DFT results

| compound | symmetry | case | functional | work function [eV] | experimental value |
|---|---|---|---|---|---|
| Sr3Nb2O7 | I4/mmm | (001) surface | r2SCAN+rVV10 | 2.12 | - |
| Ti<sub>2</sub>IrO<sub>6</sub>(110) slab | P4<sub>2</sub>/mnm | - | GGA-PBEsol | 6.09 | - |
| Ga2Ti4N3 | R-3m | (0001) surface | r2SCAN meta-GGA | 4.22 | - |
| Ni4Rh | I4/m | (110) surface | r2SCAN meta-GGA | 4.41 | - |
| PtAlSi(112) slab | P4<sub>2</sub>/mmc | - | r2SCAN meta-GGA | 4.85 | - |
| VPtB<sub>3</sub>(151) slab | Cmcm | - | GGA-PBEsol | 5.03 | - |
| HoSnGe(041) slab | Cmcm | - | r2SCAN meta-GGA | 4.36 | - |
| SrCoGe<sub>3</sub>(100) slab | I4mm | nonmagnetic calculation | r2SCAN meta-GGA | 3.73 | - |
| Ni<sub>2</sub>Sn<sub>4</sub>Te(0001) slab | R-3m | nonmagnetic calculation | r2SCAN meta-GGA | 4.42 | - |
| MnFe2Co | I4/mmm | (100) surface | r2SCAN meta-GGA | 4.48 | - |
| AcSi<sub>2</sub>(21-30) slab | P6/mmm | - | GGA-PBEsol | 3.65 | - |
| Sr<sub>2</sub>Pt<sub>6</sub>Si(0001) slab | R-3m | - | r2SCAN meta-GGA | 4.89 | - |
| Th<sub>2</sub>Tc<sub>2</sub>CoNiSi<sub>4</sub>(001) slab | Ibam | - | r2SCAN meta-GGA | 2.73 | - |
| ZrSn2 | Cmcm | (131) surface | r2SCAN meta-GGA | 4.25 | - |
| Hf4ZnN2 | Cmcm | (130) surface | r2SCAN meta-GGA | 3.73 | - |
| W<sub>2</sub>AlGeSi<sub>2</sub>(100) slab | Aem2 | - | r2SCAN meta-GGA | 4.32 | - |
| LaAlSi<sub>2</sub>(01-11) slab | P-3m1 | - | r2SCAN meta-GGA | 3.64 | - |
| Pt<sub>3</sub>Ge(101) slab | I4/mcm | - | r2SCAN meta-GGA | 5.32 | - |
| Sc<sub>2</sub>Ru<sub>3</sub>Sn<sub>2</sub>(001) slab | I4/mmm | - | r2SCAN meta-GGA | 4.37 | - |
| Ag<sub>4</sub>Cd<sub>2</sub>Al<sub>3</sub>(0001) slab | R3m | - | r2SCAN meta-GGA | 4.28 | - |
| Pt<sub>3</sub>Sn(10-11) slab | P6<sub>3</sub>/mmc | - | r2SCAN meta-GGA | 4.87 | - |
| 2H-TaS2 | P63/mmc | (0001) surface | r2SCAN+D4 | 5.96 | TaS2 (P63/mmc): work function = 5.6 eV |
| W<sub>2</sub>Pt<sub>4</sub>Cu(001) slab | I4/mmm | - | r2SCAN meta-GGA | 4.79 | - |
| ScMo<sub>3</sub>(310) slab | Fm-3m | - | r2SCAN meta-GGA | 3.51 | - |